Simulation summary

r²SCAN+U predicts that beta-sodium manganese dioxide has a largest spin moment within a sphere of 3.31 μB. Measurements on NaMnO2 (C2/m) find an ordered moment of 2.92 μB (for Mn, neutron powder diffraction).

DFT (r2SCAN) predicts that Cr6C3N in C2/m, #12 has a volume of 9 Å³ per atom.

hybrid DFT (HSE06) predicts that CdGeI4 in C2/m, #12 has a calculated band gap of 2.7 eV.

DFT (r2SCAN) gives Zr3Ga7 in C2/m a bulk modulus of 107 GPa.

DFT (r2SCAN) gives Ag2Rh3O8 in C2/m, #12 a states at the Fermi level of 0.56 per eV per atom.

DFT (r2SCAN) gives MnCoRhGe in F-43m, #216 a nearest neighbours (Co–Ge) of 2.55 Å, a nearest neighbours (Mn–Co) of 2.55 Å and a nearest neighbours (Mn–Rh) of 2.55 Å.

r²SCAN+rVV10 gives RuBi4 in P4/nbm, #125 an elastic constant (C11) of 148 GPa, an elastic constant (C12) of 52.0 GPa, an elastic constant (C13) of 41.4 GPa, an elastic constant (C33) of 86.2 GPa, an elastic constant (C44) of 12.3 GPa and an elastic constant (C66) of 45.6 GPa.

DFT (r2SCAN) gives Ti4CoPd3 in P4/mmm, #123 an interband ε2 (3 eV) of 16 and an interband ε2 (5 eV) of 11.

DFT (r2SCAN) predicts that V4AuAl3 in Immm, #71 has a volume of 15 Å³ per atom.

DFT (r2SCAN) predicts that Cu5Zn2Si in I4/mmm has a reflectance (450 nm) of 54 %, a reflectance (550 nm) of 66 %, a reflectance (633 nm) of 64 % and a reflectance (650 nm) of 66 %.

r²SCAN+rVV10 predicts that Cs3CeTh2Se6 in C2/m has a volume of 34 Å³ per atom.

r²SCAN+rVV10 gives C18H12F4MnN2O6 in P-1, #2 a site moments (Mn) of 4.23 μB.

r²SCAN+rVV10 gives C12H9Cl3INO in P-1, #2 a mean Bader basin volume (C) of 10.1 Å³, a mean Bader basin volume (H) of 5.5 Å³, a mean Bader basin volume (O) of 16.3 Å³, a mean Bader basin volume (N) of 15.2 Å³, a mean Bader basin volume (I) of 47.9 Å³ and a mean Bader basin volume (Cl) of 29.5 Å³.

DFT (r2SCAN) predicts that LaYbS3 in Cmcm has an interband ε2 (3 eV) of 1.7 and an interband ε2 (5 eV) of 7.7.

DFT (r2SCAN) predicts that Ca2Cu5Ga5 in Pmmm, #47 has a mean Bader basin volume (Ca) of 13.7 Å³, a mean Bader basin volume (Cu) of 16.4 Å³ and a mean Bader basin volume (Ga) of 17.3 Å³.

r²SCAN+rVV10 predicts that CuInSiTe4 in I-4, #82 has a hole mass (in the ab plane) of 0.52 m_e and a hole mass (along c) of 0.59 m_e.

r²SCAN+rVV10 predicts that K3Pr2SmSe6 in C2/m has a distance to the next valence band of 0.00 eV.

r²SCAN+rVV10 shifted to the HSE06 gap predicts that C8H6N2 in P212121, #19 has a refractive index at 589 nm (along a) of 1.68, a refractive index at 589 nm (along b) of 2.12 and a refractive index at 589 nm (along c) of 2.09.

r²SCAN+rVV10 gives K2Pt(SH)6 in P-3, #147 an electrons per atom (filled shells, K 3p) of 6.0, a band centre from the valence band top (filled shells, K 3p) of -12.86 eV, an electrons per atom (filled shells, Pt 5d) of 8.2, a band centre from the valence band top (filled shells, Pt 5d) of -3.51 eV, an electrons per atom (filled shells, H 1s) of 0.5 and a band centre from the valence band top (filled shells, H 1s) of -4.71 eV.

DFT (r2SCAN) gives Tl2AgNp3O12 in R-3m, #166 a calculated least direct gap of 0.95 eV and a calculated band gap with spin-orbit coupling of 0.59 eV.

r²SCAN+U predicts that CrGeRuO6 in P42nm has a formation energy of -1.8 eV per atom.

DFT (r2SCAN) predicts that Ca3Rh2Au in P4/mmm, #123 has a plasma frequency of 4.62 eV, a rms Fermi velocity of 6.71 ×10⁵ m/s, a resistivity times mean free path of 16.5 ×10⁻¹⁶ Ω m², a lowest plasma frequency of 4.07 eV, a highest plasma frequency of 4.87 eV and a resistivity times mean free path along best axis of 14.6 ×10⁻¹⁶ Ω m².

r²SCAN+U predicts that SrCuNiF6 in C2 has an elastic constant (C46) of -11.5 GPa.

r²SCAN+U gives Bi2NiSnO6 in P21/c, #14 a sizes of spin moments (with spin-orbit coupling, Ni) of 1.71 μB.

r²SCAN+rVV10 gives C12H12Cl2CoN2 in P-1 an electron density of states mass of 11 m_e, an effective density of conduction states at 300 K of 9.5e+20 per cm³, a distance to the next conduction band of its spin of 0.27 eV, a hole density of states mass of 19 m_e, an effective density of valence states at 300 K of 2.1e+21 per cm³ and a distance to the next valence band of its spin of 0.15 eV.

DFT (r2SCAN) gives Hf4TiPd in P4/mmm a sizes of spin moments (with spin-orbit coupling, Ti) of 1.20 μB.

DFT (r2SCAN) predicts that Pd4Cu in I4/mmm, #139 has a states at the Fermi level of 1.29 per eV per atom.

r²SCAN shifted to the HSE06 gap predicts that CuB2O4 in I-42d has a refractive index at long wavelengths of 1.77, an electronic permittivity of 3.12, a refractive index at 589 nm of 1.80, a birefringence at long wavelengths of 0.041, a birefringence at 589 nm of 0.052 and a Abbe number of 32. Experiment gives CuB2O4 (I-42d) a refractive index of 1.75 (at 589 nm) and a size of the birefringence of 0.0031 (at 800 nm, 293 K, static birefringence at the 1.55 eV probe energy).

DFT (r2SCAN) predicts that Cs3BaMg2H9 in P-3m1 has a hole mass (in the ab plane) of 0.95 m_e and a hole mass (along c) of 1.2 m_e.

DFT (r2SCAN) predicts that ScPtSn in P-62m, #189 has a volume of 20 Å³ per atom. Experiment gives ScPtSn (P-62c) a volume of 19.13 Å³/atom (diffraction).

DFT (r2SCAN) predicts that Sr4AuIn3 in P4/mmm has a plasma frequency of 4.75 eV, a rms Fermi velocity of 7.26 ×10⁵ m/s, a resistivity times mean free path of 17.3 ×10⁻¹⁶ Ω m², a lowest plasma frequency of 4.07 eV, a highest plasma frequency of 5.05 eV and a resistivity times mean free path along best axis of 15.2 ×10⁻¹⁶ Ω m².

DFT (r2SCAN) gives ScZrIr in Pnma, #62 a mean interband ε2 from 800 to 2500 nm of 26.